Computed values

According to WC, AlB2-type NbB2 [P6/mmm, No. 191] has a volume of 9.1 Å3/atom.
According to DFT-PBEsol, MgHfTiO5 [Amm2, No. 38] has a volume of 12.2 Å3/atom.
According to rev-vdW-DF2, Mo3ReS8 [Pmm2, No. 25] (biaxial ε∥ = -1%, (010) plane) has a volume of 17.5 Å3/atom.
According to DFT-PBE, PdIrSi [P-62m] has a volume of 14.4 Å3/atom.
When BiSCl (Pnma) is measured, the volume is 25.33 Å³/atom (diffraction). At the PBE+D3(BJ) level, demicheleite-(Cl) (BiSCl) shows a volume of 25.3 Å3/atom.
According to PET-OMat-S (machine-learned potential), Zr2Al [I4/mcm, No. 140] (biaxial ε∥ = +0.8%, (001) plane) has a volume of 21.2 Å3/atom.
According to DFT-PBEsol, GaAl2PAs2 [I-4m2, No. 119] (P = 2 GPa) has a volume of 21.4 Å3/atom.
According to rev-vdW-DF2, Sn2ZnO3 [P4/nmm, No. 129] has a volume of 17.3 Å3/atom.
According to DFT-PBEsol, In5Al2PAs6 [Imm2, No. 44] (biaxial ε∥ = -1.5%, (001) plane) has a volume of 25.8 Å3/atom.
According to DFT-PBE, PbCdS2 [P3m1] (at 2 GPa) has a volume of 29.3 Å3/atom.
At the DFT-PBEsol level, InAl2As2Sb [Imm2, No. 44] (-2% [001] uniaxial strain) shows a volume of 26.4 Å3/atom.
At the DFT-PBEsol level, W3ZrSi5 [Cm, No. 8] shows a volume of 14.8 Å3/atom.
According to revPBE, BaSrZr2S6 [P-6m2, No. 187] (P = 2 GPa) has a volume of 25.0 Å3/atom.
At the PET-MAD-S 1.6 (machine-learned potential) level, Hf2Mo3C5 [R-3m] shows a volume of 11.1 Å3/atom.
As measured, Li3Sb (Fm-3m) has a volume of 17.64 Å³/atom (diffraction). According to DFT-PBEsol, Li3Sb [Fm-3m] has a volume of 17.1 Å3/atom.
According to PET-OMat-S (machine-learned potential), Fe2Pt2PdNi [Cm, No. 8] (+3.6% [100] uniaxial strain) has a volume of 13.8 Å3/atom.
When Se (P3221) at ambient pressure is measured, the volume is 27.10 Å³/atom (diffraction). According to DFT (LDA), gray selenium (Se) (P = 1.5 GPa) has a volume of 22.2 Å3/atom.
According to PET-OMat-S (machine-learned potential), MgNiF4 [Cmmm, No. 65] has a volume of 11.4 Å3/atom.
At the DFT-PBE level, InGaAl2O6 [R3, No. 146] (P = 6 GPa) shows a volume of 9.8 Å3/atom.
At the SevenNet-0 (machine-learned potential) level, NaLiNb2O6 [R32, No. 155] shows a volume of 11.8 Å3/atom.
According to DFT-PBE, SnGeSb4Se8 [Cm] (+1.5% uniaxial strain along [100]) has a volume of 29.4 Å3/atom.
According to DFT-PBEsol, PbSnSSe [R3m, No. 160] (biaxial ε∥ = -1.6%, (0001) plane) has a volume of 25.6 Å3/atom.
According to CHGNet 0.3.0 (machine-learned potential), CdZn3S2Te2 [P-4m2, No. 115] (biaxial ε∥ = -0.8%, (001) plane) (remark: doubtful: it relaxed to a cell whose proportions differ from the given one's by over 8%) has a volume of 26.1 Å3/atom.
According to SevenNet-0 (machine-learned potential), VMnNi6 [Pmm2] has a volume of 11.1 Å3/atom.